crystal	space group	case	method	remark	result	observed
tetragonal LaPtSi	I4₁md, No. 109	-1.5% (001) biaxial strain	DFT (PBEsol)	-	frequency of the lowest Γ-point optical mode (negative values denote imaginary frequencies) 72.90 cm⁻¹	-
hexagonal titanium(II) selenide (TiSe)	P6₃/mmc, No. 194	+1% uniaxial strain parallel to [0001]	rMS-RPBEl	-	cell volume per atom 17.2 Å3/atom	unstrained TiSe (P63/mmc): volume 17.06 Å³/atom (diffraction)
tetragonal Co₂MnFe	P4/mmm, No. 123	-	DFT-LDA	doubtful: it includes the strain energy of another functional's geometry	mixing enthalpy with respect to Pm3̄m CoFe and Pm3̄m CoMn -11.44 meV per atom	-
triclinic SiGeN₂O	P1, No. 1	(001)-plane biaxial strain: +1.5%, cell clamped out of plane	PET-OMat-S (machine-learned potential)	without LO-TO splitting	highest-frequency Γ mode without LO–TO splitting 899 cm⁻¹	-
rhombohedral Ti₃Mo₂	R3̄m, No. 166	-	HSE06 hybrid DFT	-	heat of formation -0.09 eV per atom	-
BaMoF6	R-3	-	TASK	-	near-Fermi-level density of states (DOS, window half-width ≈ 0.2 eV) 1.018 states/eV per atom; near-E_F spin polarization 100 %; maximum local spin moment 1.859 μB	-
tetragonal Lu₂AsPO₈	I4̄m2, No. 119	-	r2SCAN meta-GGA	-	hole effective mass m_h* harmonically averaged over directions 3.904 m0; G_VRH 72.02 GPa; VRH Young's modulus 187.4 GPa; maximum zone-centre vibrational frequency of the computational cell 1035 cm⁻¹; mixing enthalpy with respect to I41/amd LuPO₄ and I41/amd LuAsO₄ 6.686 meV per atom; VRH Poisson's ratio 0.301	-
rhombohedral ordered ZnIn₁.₅Al₀.₅O₄	R3̄m, No. 166	-	PET-OMAD-S (machine-learned potential)	-	cell volume per atom 11.9 Å3/atom	-